Calculated properties

We ran DFT (PBEsol) on Hf2Co3Ni4 in #12 (ε_biax = -2.4% in the (010) plane) and found that its volume is 11.9 Å³/atom.

When C26H12F6N2S4 in P-1 is calculated with PET-MAD-S 1.6+D3(BJ) (machine-learned potential) (remark: doubtful: the cell isn't fully relaxed), the volume is 11.2 Å³/atom. When it is measured, the volume is 11.30 Å³/atom (296 K, diffraction).

We ran BLYP on KCdCO3F in #187 and found that its volume is 15.1 Å³/atom. In the lab, it shows a volume of 14.44 Å³/atom (293 K, diffraction).

We ran vdW-DF3-opt2 on Li5PTe in #123 and found that its volume is 16.9 Å³/atom.